## CaBi₂, thin film exposing the (001) face, ≈9-Å-thick layer
PBEsol results
lattice parameter along the a axis: 4.719 Å
lattice parameter b: 16.77 Å
⟨d_NN⟩: 3.114 Å
height difference Δz between the highest and lowest atoms: 6.870 Å

## Li₃Al₂ (#166)
PBEsol results
lattice parameter along the a axis: 4.445 Å
cell length c: 14.09 Å
crystallographic density D_x: 1.546 g/cm³
⟨d_NN⟩: 2.725 Å
closest atom–atom distance: 2.707 Å
measured: a = 4.508, c = 14.259 Å

## PZT 50/50 (#8)
PBEsol results
lattice parameter along the a axis: 11.68 Å
lattice parameter b: 7.961 Å
cell length c: 9.035 Å

## cubic titanium monocarbide, titanium-site tantalum, on 1 of 16 sublattice sites
PBEsol results
lattice parameter along the a axis: 4.304 Å
average distance from the impurity site to the 6 nearest atoms: 2.168 Å
volume change per atom: 0.767 %

## gallium(III) nitride, nitrogen-site silicon, on 1 of 18 sublattice sites
PBE results
lattice parameter along the a axis: 3.258 Å
cell length c: 5.352 Å
average distance from the impurity site to the 4 nearest atoms: 2.265 Å
volume change per atom: 4.322 %

## BaSrTiZrO₆ (#216)
PBEsol results
lattice parameter along the a axis: 8.098 Å

## arsenic (#64)
PBE+D3(BJ) results
lattice parameter along the a axis: 3.744 Å
lattice parameter b: 10.82 Å
cell length c: 4.292 Å
crystallographic density D_x: 5.724 g/cm³
⟨d_NN⟩: 2.484 Å
average interlayer spacing: 5.410 Å
measured: a = 3.64, b = 11.09, c = 4.46 Å (orthorhombic black-phosphorus type, X-ray diffraction, on the paper's own axes), density = 5.577 g/cm³ (arsenolamprite, X-ray density)

## SnSiO₄ (#65), oxygen-site nitrogen (4-fold site), 6.25% N-doped, +3% (010) epitaxial strain ({110} in tetragonal indexing)
PBE results
lattice parameter along the a axis: 6.493 Å
lattice parameter b: 6.519 Å
cell length c: 3.067 Å
average distance from the impurity site to the 4 nearest atoms: 2.079 Å
volume change per atom: 0.387 %

## Mo₃Fe₃Al₂C₂ (#115)
PBE results
lattice parameter along the a axis: 4.001 Å
cell length c: 7.914 Å

## In₅Sb₄Bi (#160)
PBEsol results
lattice parameter along the a axis: 4.644 Å
cell length c: 56.73 Å
crystallographic density D_x: 5.973 g/cm³
⟨d_NN⟩: 2.832 Å
closest atom–atom distance: 2.824 Å

## MoNbS₄, 2D form
PBE results
lattice parameter along the a axis: 3.281 Å
lattice parameter b: 5.688 Å
⟨d_NN⟩: 2.432 Å
height difference Δz between the highest and lowest atoms: 3.124 Å
mean nearest-neighbour (NN) distance of niobium for a coordination number of 6: 2.465 Å

## Cu₃Al (#47)
r2SCAN results
lattice parameter along the a axis: 2.742 Å
lattice parameter b: 3.353 Å
cell length c: 5.289 Å

## ScBiSb₂Te₆, antimony-site cadmium (site 1 of 2) in a sheet, on 1 of 4 sublattice sites
PBEsol results
lattice parameter along the a axis: 4.191 Å
lattice parameter b: 7.359 Å
height difference Δz between the highest and lowest atoms: 7.224 Å
average distance from the impurity site to the 6 nearest atoms: 3.015 Å
relative variation of the area per atom: -0.735 %

## tetragonal silver indium diselenide
r2SCAN results
lattice parameter along the a axis: 6.148 Å
cell length c: 11.88 Å
measured: a = 6.091, c = 11.712 Å (chalcopyrite)

## Sc₃InN₄ (#139), scandium-site yttrium (site 2 of 2), on 1 of 12 sublattice sites
PBE results
lattice parameter along the a axis: 4.593 Å
cell length c: 9.212 Å
average distance from the impurity site to the 6 nearest atoms: 2.335 Å
volume change per atom: 1.814 %

## ZrHfCl6 (P-31m)
rev-vdW-DF2 results
lattice parameter along the a axis: 6.301 Å
cell length c: 5.978 Å
crystallographic density D_x: 3.898 g/cm³
⟨d_NN⟩: 2.517 Å
mean nearest-neighbour (NN) distance of chlorine for a coordination number of 2: 2.533 Å